Calculated properties

Na$_{2}$SrMnBr$_{8}$ (space group P2/m)
functional: r²SCAN+U+rVV10
in-plane hole effective mass m*$_{h}$,∥: 1.4 m₀
hole density-of-states effective mass: 0.66 m₀
hole effective density of states (Nv) at 300 K: 1.4e+19 cm⁻³
splitting between the top valence band and the next same-spin band: 0.18 eV
separation of the valence-band edges of the two spin channels: 0.12 eV

Yb$_{2}$CuGe$_{6}$ (space group Amm2)
functional: r2SCAN
N_5d(E$_{F}$) of Yb in states/(eV·Yb atom): 0.38
N_4f(E$_{F}$) of Yb in states/(eV·Yb atom): 1.21
N_3d(E$_{F}$) of Cu in states/(eV·Cu atom): 0.086
N_4s(E$_{F}$) of Ge in states/(eV·Ge atom): 0.032
N_4p(E$_{F}$) of Ge in states/(eV·Ge atom): 0.27

Y2CuGe (space group Amm2)
functional: r2SCAN
average Y Bader charge: 1.62 e
average Cu Bader charge: -1.42 e
average Ge Bader charge: -1.82 e

BBr$_{3}$ (space group P6$_{3}$/m)
functional: r²SCAN+rVV10
energy above hull (E$_{hull}$): 0.0 meV/atom
cohesion energy: 3.24 eV/atom
density: 3.50 g/cc
expt.: density 3.41 g/cm³ (hexagonal, calculated from unit cell)

FePt$_{3}$ (space group C2/m)
functional: r2SCAN
ΔE$_{f}$: -0.21 eV/atom
expt.: FePt3 (Pm-3m): formation enthalpy -82.78 kJ/mol (high-temperature direct synthesis calorimetry)

BaAu$_{11}$In (space group C2/m)
functional: r2SCAN
5p-projected electron count per In site in the occupied bands: 2.6
band center ε_5p − E$_{F}$ of occupied In states: -3.97 eV

CaZr4Pd5 (space group P4/mmm)
functional: r2SCAN
reflectance dip wavelength: 410 nm
minimum reflectance of the dip: 29 %

ErCu(TeO3)2Br (space group P21/c)
functional: r2SCAN
bulk modulus: 54 GPa